liebenbergite (Ni2SiO4): calculated and measured properties

Bulk modulus: calculated: r²SCAN+U 162 GPa; DFT-r2SCAN 165 GPa; r²SCAN+U+rVV10 167 GPa | measured: 165 GPa (olivine, 300 K, Brillouin spectroscopy); 163 GPa (olivine, single crystal, 300 K, high-pressure single-crystal XRD); 165.3 GPa (olivine, single crystal, 298 K, adiabatic, Hill average of single-crystal constants, Brillouin scattering); 164.5 GPa (Brillouin spectroscopy)
Debye temperature: calculated: r²SCAN+U 622 K | measured: 622.2 K (olivine, 298 K, from elastic constants, from Hill average of measured single-crystal elastic constants, Brillouin scattering)
Longitudinal speed of sound: calculated: r²SCAN+U 7.42 km/s | measured: 7.2 km/s (olivine structure, polycrystal, bulk density 4.798 g/cm3); 7.445 km/s (olivine, single crystal, 298 K, Hill average of single-crystal constants, Brillouin scattering)